Calculated properties

With r2SCAN+D3(BJ), we obtain for a nanosheet of BiSbSeTe2 (remark: doubtful) an electron affinity of 4.43 eV.
Calculations on ordered MgHf0.5Ti0.5O3 (Fm-3m, cubic) with TPSS (remark: doubtful) yield a hole mass (harmonic mean over directions) of 1.493 m_e.
Calculations on columbium with DFT (LDA) yield a volume of 17.1 Å³/atom. As measured, it has a volume of 17.98 Å³/atom (diffraction).
With HSEsol, we obtain for a nanosheet of ordered W0.5Mo0.5Se2 an electron affinity of 3.72 eV.
With DFT-PBEsol, we obtain for AuCuI2 (R3m, rhombohedral) a volume of 29.7 Å³/atom.
With DFT-PBE, we obtain for Ge2Hf2NiPt (P-4m2, tetragonal) (-1% equibiaxial strain in (001)) a strain normal to the (001) plane of 1.024 %.
Calculations on AlB2-type zirconium boride with DFT-PBEsol yield a bulk modulus of 251 GPa. When it is measured, the bulk modulus is 218 GPa.
Calculations on KO6Ru2Sc (I-42m, tetragonal) with DFT-r2SCAN yield a density of states within about 0.2 eV of the Fermi level of 0.550 states/eV per atom.